Calculations on KBaB<sub>5</sub>O<sub>9</sub> in P2<sub>1</sub>/c with PBE yield a mean atomic volume of 13.0 Å^3/atom. As measured, KBaB5O9 (P21/c) has a volume of 12.29 Å³/atom (296 K, diffraction). Calculations on WOCl4 in I4 with r²SCAN+rVV10, harmonic (remark: without LO-TO splitting) yield a highest optical phonon frequency at Γ of 820 1/cm. Calculations on perovskite BaZrS<sub>3</sub> with r2SCAN yield a static k value of 75.2. Experiment gives it a static permittivity of 80 (distorted perovskite (GdFeO3 type), single crystal, impedance spectroscopy). Calculations on BeAl6O10 in P21/c with r2SCAN yield a mean atomic volume of 8.7 Å^3/atom. With HSE06, we obtain for SrCd<sub>2</sub>Sb<sub>2</sub> in P-3m1 a calculated minimum direct band gap of 0.65 eV. Calculations on Ca(OH)<sub>2</sub> in P-3m1 with HSEsol (remark: the highest polar mode's) yield a zone-center TO phonon frequency of 3843 1/cm. Calculations on montebrasite (LiAl(PO<sub>4</sub>)(OH)) with RPBE yield a calculated minimum direct band gap of 5.69 eV. With HSEsol, we obtain for Zr<sub>3</sub>Al in Pm-3m a C33 of 169 GPa, a C44 of 83.9 GPa and a C66 of 83.9 GPa.